Crystal, Symmetry, System, Theory, Remark, Result, experiment
V4AuC2S, P-6m2, "neutral sulfur vacancy defect, 32-atom supercell", PBEsol+DMFT, -, largest long-lived d-shell local moment in the paramagnetic state 0.197 Bohr magnetons; maximum short-time (τ = 0) d-shell moment 1.822 Bohr magnetons, -
rhombohedral Bi2Te3, R-3m, "As substituting for Te (3-fold site), 1 in 21", MS-B86bl, doubtful: it includes the strain energy of another functional's geometry, ΔE_sub 1.15 eV, -
RhAg2F8, C2/m, -, LDA, -, net spin moment 0.13 μB/atom, -
Zn5Hg3Se4Te4, Cm, -, Stillinger-Weber (force field), -, bulk modulus K 61 GPa, -
CuSO3, C2/m, "neutral copper interstitial, 30-atom supercell", r²SCAN+D3(BJ), "doubtful: the moment doesn't fit the electron count, so bands are partly filled on this k-mesh", total magnetization of the cell 0.816 Bohr magnetons; largest single-site spin moment (m_max) 0.543 Bohr magnetons, -
Ti2NbB4, Immm, "(010) slab, 8.1 Å slab", v2-sregTM, -, DOS within ~0.2 eV of EF 0.525 states/eV per atom, -
YAgSSe, P21, "(100) surface, 12.5 Å film", LDA, -, electron affinity (EA) 4.00 eV, -
TiPt2Ga, P6_3/mmc, "(10-10) slab, 7.3 Å slab", r2SCAN, -, average distance from each atom to its closest neighbor 2.501 angstrom; film thickness measured between the outermost atomic centers 5.817 angstrom; shortest interatomic contact 2.482 angstrom, -
Pb3SeTe2, Pmmn, "(100) slab, 8.9 Å slab", r2SCAN, -, E_surf 0.27 J/m², -
Pt3Sn4, C2/m, "(001) slab, 5.4 Å slab", r2SCAN, -, E_surf 0.77 J/m², -
NbPtGe, Pnma, "(010) slab, 9.8 Å slab", rev-vdW-DF2, -, DOS within ~0.2 eV of EF 0.759 states/eV per atom, -
Ta4NbMoC3, P3m1, "neutral Mo vacancy, 36-atom cell", OFR2, -, DOS within ~0.4 eV of EF 0.388 states/eV per atom, -
Pt5Cu4, P1, "neutral Pt vacancy (site 5 of 5), 36-atom cell", r2SCAN, -, average outward displacement of the defect's nearest neighbors -0.049 angstrom; largest displacement magnitude among host-lattice atoms 0.083 angstrom, -
zircon-type ScVO4, I41/amd, "(110) surface, 7.2 Å film", r²SCAN+D3(BJ)-ATM, -, electron affinity (EA) 5.11 eV, -
HfZr2Se6, P-31m, -, PBE0, -, theoretical widest band gap in the vicinity of the Fermi level 1.711 eV; theoretical electronic gap between occupied and empty levels 1.711 eV, -
Hf3TiAs4, P3m1, "(11-20) slab, 9.3 Å slab", r2SCAN, -, theoretical Eg 0.00 eV, -
Sc3Ti5N8, R-3m, "neutral nitrogen vacancy defect (next to 3 Sc and 3 Ti), 32-atom supercell", r2SCAN, -, average outward displacement of the defect's nearest neighbors 0.056 angstrom; largest displacement magnitude among host-lattice atoms 0.073 angstrom, -
Cd2ZnSe3, Imm2, "gallium incorporated on the cadmium sublattice, 1 out of 10", PBEsol+D3, doubtful: it includes the strain energy of another functional's geometry, ΔE_sub 0.71 eV, -
Na2TlPO4, I-42m, "(100) slab, 14.1 Å slab", LDA, doubtful: it includes the strain energy of another functional's geometry, E_surf 0.62 J/m², -
CaLaPTe, R3m, -, SevenNet-0 (machine-learned potential), -, formation energy -1.60 eV/atom, -
Zn4Cd2SnO8, I4/mmm, -, r2SCAN, -, cell volume per atom 12.0 A^3/atom, -
PbSn3SeS3, Cm, -, LDA, doubtful: it includes the strain energy of another functional's geometry, formation energy -0.62 eV/atom, -
Ti3TaC2N2, R-3m, "(11-20) slab, 7.6 Å slab", r2SCAN, -, work function 3.48 eV, -
BaTiV2O8, P-3m1, "(10-10) slab, 4.8 Å slab", r2SCAN, -, E_surf 1.86 J/m², -
BiF3, Cmcm, -, r²SCAN+D4+SOC, doubtful: it includes the strain energy of another functional's geometry, formation energy -2.48 eV/atom, BiF3 (phase not stated): formation enthalpy -910.8 kJ/mol (298 K)
BaCuSeF, P4/nmm, "(100) slab, 6.2 Å slab", PBEsol, -, valence band maximum below the vacuum level 3.12 eV, "BaCuSeF (P4/nmm): ionisation energy 5.17 eV (film, XPS/UPS)"
CdHg2Zn3Te6, Cm, "neutral zinc vacancy defect (site 1 of 3), supercell size: 36 atoms, reference: pure elements", r²SCAN+D3(BJ)-ATM+SOC, doubtful: it includes the strain energy of another functional's geometry, E_f 2.22 eV, -
SrAg3Se3, R-3, -, r²SCAN+SOC, -, DOS within ~0.4 eV of EF 0.663 states/eV per atom, -
Fe2Co4NiPd3, P1, -, PBEsol, -, DOS within ~0.4 eV of EF 1.031 states/eV per atom; spin polarisation of the electronic states near the Fermi level -56.94 %; largest single-site spin moment (m_max) 2.685 Bohr magnetons; enthalpy of mixing ΔH_mix from the C2/m end members FeCo2Ni2 and FeCo2Pd2 11.95 meV per atom, -
Li2BaSiSSe3, Cm, "antimony incorporated on the selenium sublattice (site 1 of 2), 1 out of 12", r²SCANh, -, theoretical widest band gap in the vicinity of the Fermi level 1.210 eV; theoretical electronic gap between occupied and empty levels 1.010 eV; total magnetization of the cell 1 Bohr magnetons; largest single-site spin moment (m_max) 0.278 Bohr magnetons, -
Sc5Al3Ir4Co2Ni2, Pm, -, SevenNet-0 (machine-learned potential), doubtful, enthalpy of mixing ΔH_mix from the R-3m end members Sc4Ir2CoNi and Al4Ir2CoNi -15.46 meV per atom, -
La5AuSn2, Pbam, "antimony incorporated on the tin sublattice, 1 out of 8", HSE06, -, DOS within ~0.4 eV of EF 0.742 states/eV per atom, -